Calculated properties

Crystal; Space group; System; Functional; Remark; Result; experimental value
YTaW4; F-43m; -; DFT-PBEsol; -; "lattice parameter a 7.584 Å; volumetric mass density 15.31 g/cm3; average nearest-neighbor distance ⟨dNN⟩ 2.835 Å; average distance from W to its 6 nearest neighbors 2.681 Å"; -
AlCu; #166; (10-10) slab, slab thickness = 4.8 Å; PET-OMat-S (machine-learned potential); -; E_surf 1.06 J/m^2; -
LaAlO3; #140; (1 0 0) slab, slab thickness = 10.8 Å; LAK; doubtful: it includes the strain energy of another functional's geometry; E_surf 1.47 J/m^2; -
SiGe; #8; point defect V(Ge) (q = 0) (site 1 of 6), supercell size: 36 atoms; GFN1-xTB (tight binding); -; calculated E_gap (HOMO-LUMO) 0.000 eV; -
InGaO3; R-3; (0001) surface, 19.1 Å film; PBE+D3(BJ); -; ionization potential (IP) 6.21 eV; -
ScTaO4; #119; -; MACE-MPA-0 (machine-learned potential); -; formation energy per atom -3.37 eV/atom; -
GaAl2P3; #156; -; HSE06@PBE; -; calculated Eg^dir 2.981 eV; -
Cd2PI; R3m; (11-20) surface, 8.7 Å film; DFT-PBEsol; -; ionization potential (IP) 5.35 eV; -
WSSe; #160; isolated sheet, 3 layers thick; PBE+D3(BJ); -; "average nearest-neighbor distance ⟨dNN⟩ 2.453 Å; thickness between the outermost atoms 15.66 Å; mean interlayer distance 6.200 Å"; -
Ta2TiVC4; #12; (0 1 0) slab, slab thickness = 4.6 Å; PET-OMAD-S (machine-learned potential); -; E_surf 3.71 J/m^2; -
CoCu2; #225; (1 1 1) slab, slab thickness = 12.8 Å; DFT-PBEsol; doubtful: the cells may differ in a second way, such as a distortion that only some of them made, so their differences needn't come from the stated change; electron work function 3.82 eV; -
SnBiSbTe4; -; point defect I(Te) (next to 3 Bi and 3 Sn) in a sheet, 1-in-16 replacement; PW91; doubtful; "total spin moment per cell 0.061 μ_B; max. atomic spin moment ms 0.003 μ_B"; -
ScInSi2O7; #5; -; DFT-PBE; -; incompressibility 154 GPa; -
SnGe3S2Te2; #6; -; SevenNet-l3i5 (machine-learned potential); -; incompressibility 21 GPa; -
TaWMoS6; -; point defect V(S) (q = 0) (next to 1 Mo and 2 Ta) in a sheet, supercell size: 27 atoms; optB88-vdW; -; D(E) averaged from about 0.4 eV below to about 0.4 eV above EF 0.403 states/eV per atom; -
Ca3Zn6As3Bi2P; #157; -; DFT-PBE; -; formation energy per atom -0.51 eV/atom; -
NiCuAl2; P4/mmm; (110) surface, 8.3 Å film; optB86b-vdW; -; electron work function 4.84 eV; -
Ga4AlP4N; Cm; -; DFT-PBEsol; -; formation energy per atom -0.38 eV/atom; -
CdMgSSe; #160; (11-20) slab, slab thickness = 6.3 Å; HSE06@PBE; -; ionization potential (IP) 6.65 eV; -
NbTaC2; #123; (1 1 0) slab, slab thickness = 9.0 Å; DFT-PBE; -; D(E) averaged from about 0.2 eV below to about 0.2 eV above EF 0.426 states/eV per atom; -
Pb2Ge2SSe2Te; -; isolated sheet; DFT-PBEsol; doubtful; EA 3.26 eV; -
Li2NbBiO6; #148; -; MACE-MPA-0 (machine-learned potential); -; "C44 79.17 GPa; νH 0.259; longitudinal sound velocity vl (polycrystalline) 6.039 km s⁻¹; vt (polycrystal) 3.444 km s⁻¹; Debye temperature from elastic constants 499.1 K"; -
Be6Te5Se; Cm; -; DFT-PBE; -; "mh* (harmonic average over directions) 0.299 m0; ΔH_mix relative to BeSe (F-43m) and BeTe (F-43m) 15.29 meV atom⁻¹"; -
cubic BaTiO3; #221; -; DFT-r2SCAN; -; average volume per atom 12.8 Å^3/atom; volume 12.87 Å³/atom (diffraction)
Hg2Zn4Se3Te3; P3m1; Bi substituting for Te (site 2 of 3), 1 in 9; DFT-PBEsol; -; substitution energy 1.44 eV; -
BAl3P2As2; P3m1; neutral P vacancy (next to 4 Al), 32-atom cell; DFT (LDA); doubtful: the moment doesn't fit the electron count, so bands are partly filled on this k-mesh; "total spin moment per cell 0.758 μ_B; max. atomic spin moment ms 0.151 μ_B"; -
cubic Li2S; -; (1 1 1) slab, slab thickness = 9.9 Å; DFT (LDA); -; ionization potential (IP) 4.83 eV; -
In2AlN3; P3m1; neutral In vacancy (site 3 of 4), 36-atom cell; DFT-r2SCAN; -; "mean outward relaxation of the nearest neighbours around the defect 0.147 Å; max. displacement of host atoms 0.186 Å"; -
Fe2Co2PdPtNi2; #160; -; MACE-MPA-0 (machine-learned potential); -; formation energy per atom 0.02 eV/atom; -
PtNiAl2; #4; (1 0 0) slab, slab thickness = 4.7 Å; DFT-PBEsol; -; electron work function 4.71 eV; -
AgP2BiSe6; #148; isolated sheet, 3 layers thick; PBE0@PBE; doubtful: the k-mesh, or the interpolation on it, may be too coarse; calculated Eg^dir 2.815 eV; bulk AgP2BiSe6 (R-3): smallest direct gap 1.67 eV (20 K, micro-thermoreflectance)
rock-salt HfN; Fm-3m; neutral B interstitial, 54-atom cell; DFT-r2SCAN; -; max. displacement of host atoms 1.534 Å; -